{"formula": "Pb2ZrTiO6", "sg": "P4mm", "xc": "GGA-PBE", "mean NN distance [Å]": 2.047, "a-axis lattice constant [Å]": 5.672, "cell length c [Å]": 4.434, "min. NN distance for Pb [Å]": 2.534}
{"formula": "orthorhombic BaTiO3", "case": "uniaxially strained by +3% along [100]", "xc": "GGA-PBE", "harmonic mean of the directional hole effective masses [m_0]": 1.272, "energy relative to the unstrained structure [meV per atom]": 6.268, "axial stress under uniaxial loading (tensile positive) [GPa]": 5.053}
{"formula": "AlBN2", "sg": "P-6m2", "case": "at a pressure of 8 GPa", "xc": "GGA-PBE", "calculated minimum vertical band gap [eV]": 1.873}
{"formula": "ordered ReS0.5Se1.5", "sg": "P3m1", "xc": "LDA", "remark": "doubtful: it includes the strain energy of another functional's geometry", "formation enthalpy [eV per atom]": -0.22}
{"formula": "Au2P3", "sg": "C2/m", "xc": "SevenNet-0 (machine-learned potential)", "cell volume per atom [Å³/atom]": 19.6, "experiment": "volume 18.77 Å³/atom (diffraction)"}
{"formula": "Li3Pb", "sg": "Fm-3m", "case": "same cell size and shape as Li3Au", "xc": "GGA-PBEsol", "density of states N(E) averaged over approximately E_F ± 0.2 eV [states/eV per atom]": 0.266, "Fermi velocity averaged over the Fermi surface [10⁵ m/s]": 9.412}
{"formula": "cubic perovskite CsCdF3", "sg": "Pm-3m", "case": "(111) biaxial strain, ε_∥ = +3%, ε_⊥ = 0", "xc": "GGA-PBEsol", "m_e* [m_0]": 0.40}
{"formula": "Li2CO3", "sg": "P6_3/m", "xc": "GGA-PBE", "cell volume per atom [Å³/atom]": 9.3, "experiment": "Li2CO3 (C2/c): volume 9.88 Å³/atom (diffraction)"}
{"formula": "Ca2Ti4V2O13", "sg": "C2/m", "xc": "PBE+U", "formation enthalpy [eV per atom]": -3.24}
{"formula": "ordered W0.25Mo0.75S2", "sg": "P-6m2", "case": "+1% isotropic strain within the (0001) plane", "xc": "PBE+D3(BJ)", "calculated bandgap [eV]": 0.76}
{"formula": "ordered Na0.5Li0.5AlSe2", "sg": "P4/mmm", "xc": "GGA-PBE", "calculated bandgap [eV]": 0.00}
{"formula": "Ba2ZrSnO6", "sg": "P4/mmm", "case": "(001) biaxial strain, ε_∥ = +1%, ε_⊥ = 0", "xc": "HSE06@PBE", "calculated bandgap [eV]": 3.77, "experiment": "unstrained BaZr0.5Sn0.5O3 (alloy, Pm-3m): band gap 4.2 eV (UV-vis diffuse reflectance at room temperature)"}
{"formula": "Zr3Ge3N8", "sg": "R3", "case": "-1% isotropic strain within the (0001) plane", "xc": "r²SCAN", "remark": "doubtful", "m_e* [m_0]": 1.80}
{"formula": "CrN", "sg": "I4/mmm", "xc": "GGA-PBE", "maximum local spin moment [μ_B]": 2.256, "experiment": "CrN (orthorhombic antiferromagnetic, Pnma): ordered moment 2.36 μB (for Cr, neutron diffraction)"}
{"formula": "IrNiCu", "sg": "P3m1", "xc": "r²SCAN", "density of states N(E) averaged over approximately E_F ± 0.2 eV [states/eV per atom]": 0.781, "Fermi velocity averaged over the Fermi surface [10⁵ m/s]": 3.888, "spin polarization ratio near the Fermi energy [%]": -8.89, "maximum local spin moment [μ_B]": 0.764}
{"formula": "GeSi5C6", "sg": "P3m1", "xc": "LDA", "calculated bandgap [eV]": 1.63}
{"formula": "TiAlO3", "sg": "R-3", "xc": "SevenNet-0 (machine-learned potential)", "formation enthalpy [eV per atom]": -2.94}
{"formula": "ordered Sb2Se1.5Te1.5", "case": "nanosheet, -3% in-plane biaxial strain", "xc": "GGA-PBE", "valence band maximum below the vacuum level [eV]": 4.77}
{"formula": "ordered WS1.5Se0.5", "sg": "Pmn2_1", "xc": "PET-OMAD-S+D3(BJ) (machine-learned potential)", "formation enthalpy [eV per atom]": -0.91}
{"formula": "InAlO3", "sg": "Pm-3m", "case": "same cell size and shape as LaAlO3", "xc": "GGA-PBEsol", "density of states N(E) averaged over approximately E_F ± 0.2 eV [states/eV per atom]": 0.285}
{"formula": "phoenicochroite (CrPb2O5)", "case": "uniaxially strained by +0.8% along [100]", "xc": "r²SCAN", "a-axis lattice constant [Å]": 14.11, "length of lattice vector b [Å]": 5.689, "cell length c [Å]": 7.163, "crystal density [g cm⁻³]": 6.959, "mean NN distance [Å]": 1.890, "d_min(Cr–first shell) [Å]": 1.640, "experiment": "CrPb2O5 (C2/m): a = 14.018, b = 5.683, c = 7.143 Å (powder X-ray and electron diffraction, on the paper's own axes); unstrained CrPb2O5 (phoenicochroite, C2/m): density 7.073 g/cm³ (from unit cell, X-ray)"}
{"formula": "ordered Cd0.5Zn0.5S", "sg": "R3m", "case": "uniaxially strained by -0.8% along [0001]", "xc": "TPSS", "calculated bandgap [eV]": 1.55}
{"formula": "Cu3Au-type Ni3Mn", "xc": "GGA-PBE", "remark": "doubtful", "Fermi velocity averaged over the Fermi surface [10⁵ m/s]": 2.374}
{"formula": "MgF2", "sg": "P6_222", "xc": "GGA-PBEsol", "crystal density [g cm⁻³]": 1.572, "mean NN distance [Å]": 1.866, "a-axis lattice constant [Å]": 5.913, "cell length c [Å]": 6.521, "⟨d_NN⟩ (Mg site, 4-fold coordination) [Å]": 1.866, "experiment": "MgF2 (P42/mnm): density 3.2 g/cm³ (polycrystal, hot-pressed)"}
{"formula": "ordered In0.5Ga0.5P", "sg": "P3m1", "xc": "HSE06", "calculated minimum vertical band gap [eV]": 1.418, "experiment": "In0.5Ga0.5P (alloy, F-43m): band gap 1.92 eV (298 K, totally disordered alloy, near 1:1 Ga:In)"}
{"formula": "FeMnNi", "sg": "Fmm2", "case": "uniaxially strained by +1% along [100]", "xc": "PET-OMat-S (machine-learned potential)", "energy relative to the unstrained structure [meV per atom]": 0.217, "axial stress under uniaxial loading (tensile positive) [GPa]": 0.681}
{"formula": "Li2SnN2", "sg": "P-3m1", "case": "+3.38% shear, axes [0001] and [1-100]", "xc": "GGA-PBEsol", "mean NN distance [Å]": 2.078, "d_min(Sn–first shell) [Å]": 2.237, "longest Sn–neighbour distance in the first coordination sphere [Å]": 2.273}
{"formula": "Ir2CoNiSi4", "sg": "Pm", "case": "+5.4% shear, axes [001] and [010]", "xc": "MACE-MPA-0 (machine-learned potential)", "energy relative to the unstrained structure [meV per atom]": 15.45, "shear component of the stress tensor [GPa]": 6.781}
{"formula": "ordered SrHf0.5Zr0.5O3", "sg": "I4/m", "xc": "GGA-PBEsol", "m_e* [m_0]": 0.66}
{"formula": "KAlSnO4", "sg": "P31c", "xc": "rSCAN", "m_e* [m_0]": 0.47}
{"formula": "WNbCSi", "sg": "R3m", "xc": "r²SCAN", "calculated bandgap [eV]": 0.00}
{"formula": "C15 CaPd2", "sg": "Fd-3m", "case": "at 12 GPa", "xc": "GGA-PBE", "remark": "without LO-TO splitting", "highest phonon wavenumber at q = 0 (without LO–TO splitting) [cm^-1]": 308}